Simulation summary

Within r2SCAN meta-GGA, monoclinic molybdenum iron platinum nitride (Mo6Fe3PtN2) [P2_1] is found to have a net spin moment of 0.7 Bohr magnetons per atom.

Within r2SCAN meta-GGA, monoclinic Mn2NiPd8 intermetallic [C2/m] is found to have a net spin moment of 0.2 Bohr magnetons per atom.

tetragonal manganese gallium aluminum selenide (MnGaAlSe4) [I-4] was studied in r²SCAN+rVV10, where its net spin moment equals 0.0 Bohr magnetons per atom.

Within r2SCAN meta-GGA, Ba(O2)2 [C2] is found to have a net spin moment of 0.0 Bohr magnetons per atom.

Within r²SCAN+U, Tl2UBr4F2 [C2/m] is found to have a net spin moment of 0.2 Bohr magnetons per atom.

Within r2SCAN meta-GGA, Ta3Mn8Zn [P3m1] is found to have a net spin moment of 0.0 Bohr magnetons per atom.

CsNpTe2Cl [P21/m] was studied in r²SCAN+rVV10, where its net spin moment equals 0.0 Bohr magnetons per atom.

hexagonal manganese iridium nitride (Mn2IrN) [P-6m2] was studied in r2SCAN meta-GGA, where its net spin moment equals 0.0 Bohr magnetons per atom.

La2CrC2 [C2/m] was studied in r2SCAN meta-GGA, where its net spin moment equals 0.0 Bohr magnetons per atom.

Within r²SCAN+U, TlBa2YCu2O7 [P4/mmm] is found to have a net spin moment of 0.0 Bohr magnetons per atom.

monoclinic Ti3TaNb intermetallic [C2/m] was studied in r2SCAN meta-GGA, where its net spin moment equals 0.0 Bohr magnetons per atom.

In2PuO6 [P42/mnm] was studied in r²SCAN+U, where its net spin moment equals 0.2 Bohr magnetons per atom.

Within r²SCAN+U+rVV10, trigonal thallium nickel rhodium chloride (TlNiRhCl6) [P312] is found to have a net spin moment of 0.0 Bohr magnetons per atom.

trigonal SrMn(PO4)2 [P-3] was studied in r²SCAN+U, where its net spin moment equals 0.2 Bohr magnetons per atom.

triclinic Ag3CrBr2F6 [P-1] was studied in r²SCAN+U, where its net spin moment equals 0.0 Bohr magnetons per atom.

orthorhombic VRuPd intermetallic [Cmc2_1] was studied in r2SCAN meta-GGA, where its net spin moment equals 0.0 Bohr magnetons per atom.

TlCu2SnF8 [P-1] was studied in r2SCAN meta-GGA, where its net spin moment equals 0.1 Bohr magnetons per atom.

Within r2SCAN meta-GGA, rhombohedral Zr2V3W intermetallic [R-3m] is found to have a net spin moment of 0.1 Bohr magnetons per atom.

tetragonal niobium vanadium oxide (NbVO4) [I4_1md] was studied in r²SCAN+U, where its net spin moment equals 0.3 Bohr magnetons per atom.

Within r2SCAN meta-GGA, tetragonal yttrium scandium zirconium antimonide (YSc2ZrSb2) [I4mm] is found to have a net spin moment of 0.2 Bohr magnetons per atom.

Fe2AlB2 MAB phase was studied in r2SCAN meta-GGA, where its net spin moment equals 0.6 Bohr magnetons per atom. When it is measured, the net moment is 0.48 μB/atom (at 2 K, by magnetometry, on a single crystal).

orthorhombic copper aluminum fluoride (CuAlF5) [Immm] was studied in r2SCAN meta-GGA, where its net spin moment equals 0.0 Bohr magnetons per atom.

Within r2SCAN meta-GGA, orthorhombic sodium palladium neptunium selenide (NaPdNp2Se4) [Cmcm] is found to have a net spin moment of 0.9 Bohr magnetons per atom.

Within r2SCAN meta-GGA, tetragonal lanthanum europium palladium phosphide (LaEuPd4P4) [P4/mmm] is found to have a net spin moment of 0.0 Bohr magnetons per atom.

monoclinic Sr3IrAu intermetallic [C2/m] was studied in r2SCAN meta-GGA, where its net spin moment equals 0.0 Bohr magnetons per atom.

Ba8Y4CuW3O24 [I4/mmm] was studied in r²SCAN+U, where its net spin moment equals 0.0 Bohr magnetons per atom.

Within r²SCAN+rVV10, trigonal thallium palladium indium chloride (TlPdInCl6) [P312] is found to have a net spin moment of 0.0 Bohr magnetons per atom.

trigonal thallium magnesium vanadium fluoride (Tl3Mg2VF9) [P-3m1] was studied in r²SCAN+U, where its net spin moment equals 0.2 Bohr magnetons per atom.

orthorhombic titanium chromium phosphide (TiCrP) [Pnma] was studied in r2SCAN meta-GGA, where its net spin moment equals 0.0 Bohr magnetons per atom.

Within r²SCAN+U, orthorhombic nickel uranium oxide (NiUO4) [Imma] is found to have a net spin moment of 0.0 Bohr magnetons per atom.

TiCrAlC [P-3m1] was studied in r2SCAN meta-GGA, where its net spin moment equals 0.0 Bohr magnetons per atom.

Within r2SCAN meta-GGA, Ba4Cu6F19 [I23] is found to have a net spin moment of 0.2 Bohr magnetons per atom.